First-principles data

1. La<sub>6</sub>Sb<sub>3</sub>Se<sub>2</sub>S (C2/m), ε = +3% along [010], all other strain components zero: CHGNet 0.3.0 (machine-learned potential) lowest optical-branch frequency at the BZ center (negative for an imaginary mode) -48.66 cm⁻¹
2. nickel oxide (R-3m), -3% strain applied along the [1-100] axis: LDA average volume per atom 8.3 A^3/atom; vs lab value: unstrained NiO (Fm-3m): volume = 9.12 Å³/atom (diffraction)
3. Zn2Cu (P4/nmm), on the lattice of Ag2Cu: OFR2 density of electronic states g(E) within roughly 0.2 eV on either side of the Fermi level 0.305 states/eV per atom
4. CaSnSeO<sub>6</sub> (P312): GW (G0W0@PBE) calculated band gap 4.57 eV